* MoRu2Al (No. 225): PET-OMAD-S (machine-learned potential) energy of formation -0.31 eV per atom
* Zn3CdO4 (No. 221): DFT-LDA energy of formation -1.55 eV per atom
* Zn3STe2 (I-4m2): PET-OMAD-S (machine-learned potential) energy of formation -0.50 eV per atom
* AuCd-type MoIr: DFT (PBEsol) energy of formation -0.35 eV per atom
* Al2PSb (No. 160): PET-OMAD-S (machine-learned potential) energy of formation -0.27 eV per atom
* AgAu (P3m1): BLYP energy of formation -0.03 eV per atom [expt.: Ag0.5Au0.5 (alloy, Fm-3m): formation enthalpy = -0.95 kcal/mol, or -0.0412 eV/atom (solid solution)]
* ScInAlN3 (P3m1): PET-OMAD-S (machine-learned potential) energy of formation -1.01 eV per atom
* B2 GaRu: PBE+SOC energy of formation -0.26 eV per atom [expt.: formation enthalpy = -70.8 kJ/mol (give or take 0.024, by direct synthesis calorimetry)]